{"formula": "orthorhombic BaSrZrHfO₆", "sg": "Pmmm", "case": "at 5 gigapascals", "xc": "PBEsol", "V/N [A^3/atom]": 13.8}
{"formula": "orthorhombic CuGeO₂", "sg": "Cmc2₁", "case": "-2% isotropic strain within the (001) plane", "xc": "PBE", "V/N [A^3/atom]": 11.9}
{"formula": "KFeO2", "sg": "Fd-3m", "xc": "PBEsol", "remark": "not the ground state", "DOS within ~0.2 eV of E_F [states/eV per atom]": 0.551, "spin polarization around the Fermi energy [%]": -48.78, "highest spin magnetic moment among all atomic sites [μ_B]": 2.355, "measured": "KFeO2 (Pbca): ordered moment = 3.91 μB (for Fe, neutron powder diffraction)"}
{"formula": "hexagonal ScAl₃C₃", "sg": "P6₃/mmc", "xc": "r2SCAN", "V/N [A^3/atom]": 11.6, "measured": "volume = 11.68 Å³/atom (diffraction)"}
{"formula": "trigonal AlCu", "sg": "P3m1", "xc": "PBEsol", "calculated VBM–CBM gap [eV]": 0.00, "measured": "AlCu (body-centered orthorhombic): band gap = 0 eV (metallic, no gap)"}
{"formula": "trigonal GaAlN₂", "sg": "P3m1", "case": "+1% isotropic strain within the (0001) plane", "xc": "HSE06@PBE", "calculated minimum vertical band gap [eV]": 4.006}
{"formula": "WMoSe6", "sg": "P4/mmm", "xc": "PET-MAD-S 1.6 (machine-learned potential)", "V/N [A^3/atom]": 29.3}
{"formula": "tetragonal In₂SbBi", "sg": "P4mm", "xc": "r²SCAN+rVV10", "ΔE_f [eV per atom]": -0.03}
{"formula": "tetragonal SrCaCd₂O₄", "sg": "P4/mmm", "xc": "SevenNet-0 (machine-learned potential)", "ΔE_f [eV per atom]": -1.76}
{"formula": "rutile-type manganous fluoride", "xc": "r2SCAN", "calculated minimum vertical band gap [eV]": 3.043, "measured": "band gap = 9.0 eV (rutile)"}
{"formula": "GaSe", "sg": "P-6m2", "xc": "PBE+D3(BJ)", "lowest zone-centre optic mode frequency (negative when imaginary) [cm-1]": 18.69}
{"formula": "orthorhombic TaNbN₂", "sg": "Pmm2", "xc": "PET-OMat-S (machine-learned potential)", "lowest zone-centre optic mode frequency (negative when imaginary) [cm-1]": 198.4}